According to BEEF-vdW, SrPtCuAl5 (space group Imm2) has a calculated band gap Eg of 0.00 eV.

According to HSE06, a (11-20)-oriented slab of ScCuO2 (~10 Å thick, outermost Sc replaced by In) has a calculated band gap Eg of 2.04 eV.

At the vdW-DF-cx level, the (100) surface of In4GaAsSb4 (space group I-4m2) (4.5 Å film) shows a calculated band gap Eg of 0.89 eV.

At the LDA level, the CsK2CdF5 (010) surface (space group Immm) (9.6 Å thin film) shows a calculated band gap Eg of 3.00 eV.

At the rev-vdW-DF2 level, Ac2SiI2 (space group C2/m) shows a calculated band gap Eg of 0.34 eV.

At the PBEsol level, Sr2TeH2 (space group C2/m) (remark: doubtful: it relaxed to a cell whose proportions differ from the given one's by over 8%) shows a calculated band gap Eg of 1.60 eV.

According to HSE06, a (110)-oriented slab of KNa2P (thickness ≈ 8 Å, indices referred to the ordered cell, In substituted for the outermost Na) has a calculated band gap Eg of 0.00 eV.

At the HSE06 level, the (10-10) surface of Ca3CuIn3Si2 (space group P-62m) (18.7 Å film) shows a calculated band gap Eg of 0.00 eV.

According to vdW-DF2, the (10-11) surface of LaZn2As2 (space group P-3m1) (9.7 Å film) has a calculated band gap Eg of 0.00 eV.

At the PBEsol level, WCr3Al2C2 (space group P3m1) shows a calculated band gap Eg of 0.00 eV.

According to r2SCAN+D3(BJ), AgC4N3 (space group Ima2) has a calculated band gap Eg of 3.71 eV.

At the HISS level, the (101) surface of SrZn2P2 (space group I4/mmm) (11.2 Å film) shows a calculated band gap Eg of 1.96 eV. In experiments on bulk SrZn2P2 (P-3m1), the band gap is 1.7 eV (powder, diffuse reflectance).

According to HISS, the K2SbBr5 (001) surface (space group C2) (15.7 Å thin film) has a calculated band gap Eg of 2.43 eV.

At the WC level, PdCuGa (space group I4mm) shows a calculated band gap Eg of 0.00 eV.

At the HSE12s level, the W4Mo4Cr (001) surface (space group Fmmm) (13.2 Å thin film) shows a calculated band gap Eg of 0.00 eV.

According to HSE06, the SrTe2 (100) surface (space group I4/mcm) (6.9 Å thin film) has a calculated band gap Eg of 2.06 eV.

At the r2SCAN+SOC level, the MoPt2 (110) surface (space group Immm) (6.8 Å thin film) shows a calculated band gap Eg of 0.00 eV.

According to PBEsol, the (11-20) surface of In3GaN4 (space group R-3m) (4.8 Å film) has a calculated band gap Eg of 0.00 eV.

At the TM level, HfTiCu3 (space group P4/nmm) shows a calculated band gap Eg of 0.00 eV.

At the HSEsol level, the CaNiO3 (100) surface (space group I4/mcm) (7.6 Å thin film) shows a calculated band gap Eg of 0.00 eV.

At the HSE06 level, the ordered Ga0.5Al0.5Cl2 (001) surface (space group P21/c) (4.7 Å thin film) shows a calculated band gap Eg of 5.40 eV.

According to HSE06, the ordered Mg0.5Cd0.5S (010) surface (space group Cm) (8.1 Å thin film) has a calculated band gap Eg of 3.50 eV.

At the HSE06 level, Sc4CBiPb (space group Cmcm) shows a calculated band gap Eg of 0.00 eV.

According to WC, the ordered Rb0.5Li0.5Br (100) surface (space group P4/nmm) (10.0 Å thin film) has a calculated band gap Eg of 4.27 eV.